Task: estimate the GGA-PBEsol result for cubic AlCa$_2$SbO$_6$ in Fm$\bar{3}$m, cubic.
Answer: cell volume per atom 11.2 Å3/atom

Task: estimate the r²SCAN result for trigonal NbZrCAs in P3m1, trigonal.
Answer: cell volume per atom 15.3 Å3/atom

Experimentally, ZnTe (F-43m) has a volume of 28.22 Å³/atom (diffraction).
Q: What does Stillinger-Weber (force field) give for tetragonal ZnTe in P4$_2$/mnm, tetragonal?
A: The cell volume per atom is 31.3 Å3/atom.

In experiments on NiFe (P4/mmm), the volume is 11.49 Å³/atom (diffraction).
Task: estimate the EAM (force field) result for orthorhombic NiFe in Pmma, orthorhombic.
Answer: cell volume per atom 11.4 Å3/atom

Task: estimate the r2SCAN+rVV10 result for monoclinic Ge$_2$H$_7$NS in Cc, monoclinic.
Answer: cell volume per atom 12.6 Å3/atom

Task: estimate the HSE06 result for tetragonal Fe$_4$Co$_4$Mn in I4/mmm, tetragonal (remark: doubtful).
Answer: cell volume per atom 12.8 Å3/atom

Q: What does optPBE-vdW give for Ti5Mo3C2N2 in C2?
A: The cell volume per atom is 12.9 Å3/atom.

Q: What does LDA give for cubic CSe$_2$ in Pa$\bar{3}$, cubic?
A: The cell volume per atom is 14.9 Å3/atom.

Task: estimate the r²SCAN result for Hf3Zr3PdSb2 in P-62m (+3% biaxial strain in the (0001) plane).
Answer: cell volume per atom 22.2 Å3/atom

Task: estimate the vdW-DF-cx result for La3RuSn in Pm-3m (at 4 GPa).
Answer: cell volume per atom 29.7 Å3/atom

Task: estimate the HSE06 result for tetragonal HfPb$_2$O$_4$ in I4/mmm, tetragonal (at 12 GPa).
Answer: cell volume per atom 14.3 Å3/atom

Task: estimate the r²SCAN result for tetragonal PbFe$_7$ in I4/mmm, tetragonal.
Answer: cell volume per atom 13.2 Å3/atom

Q: What does HSE06 give for tetragonal In$_2$Au$_4$La in I4/mmm, tetragonal?
A: The cell volume per atom is 21.2 Å3/atom.

Q: What does MS1 give for hexagonal Sn$_4$C$_2$TeSe in P$\bar{6}$m2, hexagonal?
A: The cell volume per atom is 20.1 Å3/atom.

Task: estimate the r²SCAN result for trigonal NbTaVN$_3$ in P3m1, trigonal (at 3 GPa).
Answer: cell volume per atom 10.0 Å3/atom

Q: What does HSE06+D3 give for tetragonal Au$_2$MgF$_{12}$ in P$\bar{4}$m2, tetragonal?
A: The cell volume per atom is 15.6 Å3/atom.

Q: What does WC give for trigonal Hg$_4$Zn$_2$SSe$_5$ in P3m1, trigonal?
A: The cell volume per atom is 26.2 Å3/atom.

Task: estimate the PET-OMAD-S (machine-learned potential) result for trigonal GaIn$_5$P$_6$ in P3m1, trigonal.
Answer: cell volume per atom 24.5 Å3/atom

Task: estimate the r²SCAN result for monoclinic Sn$_4$CuPd$_2$Ni in C2/m, monoclinic (uniaxial [001] strain of +1.2%).
Answer: cell volume per atom 19.0 Å3/atom

Q: What does GGA-PBEsol give for trigonal Co$_5$Ir$_2$Ru$_3$ in P3m1, trigonal?
A: The cell volume per atom is 12.2 Å3/atom.

Q: What does PET-OMat-S (machine-learned potential) give for trigonal BiIn$_5$Ag$_2$Ni$_2$ in P3m1, trigonal (at 0.5 GPa)?
A: The cell volume per atom is 21.6 Å3/atom.

Task: estimate the GGA-PBEsol result for orthorhombic PInO$_3$ in Pnma, orthorhombic.
Answer: cell volume per atom 12.1 Å3/atom

Q: What does r²SCAN give for monoclinic Cd$_4$KRbCs$_2$P$_4$ in C2/m, monoclinic ((010) biaxial strain, ε = +1%)?
A: The cell volume per atom is 31.4 Å3/atom.

Task: estimate the r²SCAN result for Ti2Nb3Ni5 in P4/mmm.
Answer: cell volume per atom 13.8 Å3/atom